DFT results

## rhombohedral trinickel tellurate [R3]
HSEsol results
remark: in its own antiferromagnetic order
net spin moment: 0.0 μB per atom

## UO [Fm-3m]
MS2 results
net spin moment: 1.0 μB per atom

## A15 Cr3Ga [Pm-3n]
HSE06 results
remark: in its own antiferromagnetic order
net spin moment: 0.0 μB per atom

## Mo [Im-3m]
PBE results
net spin moment: 0.0 μB per atom

## monoclinic Cr1 Na1 O6 Si2 [C2/c]
PBE+U results
net spin moment: 0.3 μB per atom

## rhombohedral nickel monosulfide
rVV10 results
net spin moment: 0.0 μB per atom

## cubic Co1 Fe2 Ga1 [F-43m]
PBE results
net spin moment: 1.3 μB per atom
experiment: Co1 Fe2 Ga1 (L2_1, Fm-3m): saturation moment per atom = 1.27 μB

## orthorhombic Ag1 Cs2 F4 [Cmce]
r2SCANh results
net spin moment: 0.1 μB per atom
experiment: saturation moment per atom = 0.1286 μB (saturation magnetization)

## perovskite erbium ferrite
PBE results
remark: in its own antiferromagnetic order; 4f moments left out
net spin moment: 0.0 μB per atom

## hexagonal Ge3 La5 [P63/mcm]
rVV10 results
net spin moment: 0.0 μB per atom

## titanium mononitride
vdW-DF3-opt2 results
net spin moment: 0.0 μB per atom

## orthorhombic LuFeO3
revPBE results
remark: in its own antiferromagnetic order
net spin moment: 0.0 μB per atom
experiment: saturation moment per atom = 0.0108 μB (orthoferrite, in a saturating field, weak ferromagnetic moment of canted antiferromagnet)

## CsCl-type iron monoaluminide
revPBE+D3 results
net spin moment: 0.3 μB per atom

## spherocobaltite (cobalt(II) carbonate)
vdW-DF3-opt2 results
remark: in its own antiferromagnetic order
net spin moment: 0.0 μB per atom

## spinel Yb2CdS4
r2SCAN+D3 results
remark: in its own antiferromagnetic order
net spin moment: 0.0 μB per atom

## szomolnokite (FeSO4·H2O) [C2/c]
PBEsol results
remark: in its own antiferromagnetic order
net spin moment: 0.0 μB per atom